Formula	Space group	Functional	Average volume per atom [A^3/atom]	measured
monoclinic Cu2GeS3	-	OFR2	18.1	-
Ta2NiS5	Cmcm	r²SCAN+D3	19.6	-
AlB2-type LuB2	-	revPBE+D3	10.8	volume 11.26 Å³/atom (diffraction)
PbTaSe2	P-6m2	vdW-DF-cx	23.9	volume 23.96 Å³/atom (diffraction)
Ta2AlC MAX phase	P6_3/mmc	AM05	14.1	-
LiBaB9O15	R-3c	PBE+D3	11.6	volume 11.43 Å³/atom (diffraction)
MoSi2-type Hf2Cu	I4/mmm	DFT-LDA	17.5	volume 18.64 Å³/atom (diffraction)
CdCl2	R-3m	vdW-DF-cx	25.1	volume 24.94 Å³/atom (diffraction)